Calculated properties

YHgO6I [P312, No. 149]
functional: DFT-r2SCAN
hole eff. mass (directional harmonic avg.): 2.375 m_0

WC-type NbN
functional: DFT-r2SCAN
atomic volume: 10.9 Å³ per atom
lab value: volume = 10.44 Å³/atom (diffraction)

CrAs2 [P63/mmc, No. 194]
functional: PET-OMat-S (machine-learned potential)
modulus of rigidity (Hill average): 30.76 GPa
Hill-averaged Young's modulus: 82.87 GPa
C11: 96.11 GPa
C12: 64.90 GPa
C13: 74.93 GPa
C33: 278.5 GPa

RuAuO3 [Pmmm]
functional: MACE-MPA-0 (machine-learned potential)
remark: doubtful: it relaxed to a cell whose proportions differ from the given one's by over 8%; without LO-TO splitting
ω_max(Γ): 722 1/cm

InGa3Al2N6 [C222, No. 21]
functional: DFT-r2SCAN
calculated Eg^dir: 2.241 eV

InNbF6 [Fm-3m]
functional: N12
ΔEf: -2.90 eV per atom

CaCu3B [P4mm, No. 99], on the lattice of CaPd3B
functional: r2SCAN+rVV10
calculated E_gap: 0.00 eV

Na2HgCl3I [P1, No. 1], on the lattice of Ag2HgCl3I
functional: DFT-PBEsol
lowest zone-center optical phonon frequency (negative if imaginary): 20.94 1/cm
relative permittivity εr (electronic contribution, averaged over directions): 3.225
n∞ (orientational average): 1.796

K2Ag2ThS4 [C2/m, No. 12], +0.8% uniaxial strain along [100]
functional: DFT-HSE06
lowest zone-center optical phonon frequency (negative if imaginary): 57.10 1/cm

SrMg2CuGa [I4mm, No. 107]
functional: PET-OMAD-S (machine-learned potential)
atomic volume: 22.6 Å³ per atom

4H-Au, started as P63/mmc
functional: rSCAN
remark: doubtful
⟨vF⟩: 14.11 10⁵ m/s
energy relative to the face-centred cubic (fcc) structure: 1.83 meV per atom

CaSc2O4 [Cmcm, No. 63]
functional: DFT-PBEsol
atomic volume: 11.7 Å³ per atom
lab value: CaSc2O4 (Pnma): volume = 12.20 Å³/atom (diffraction)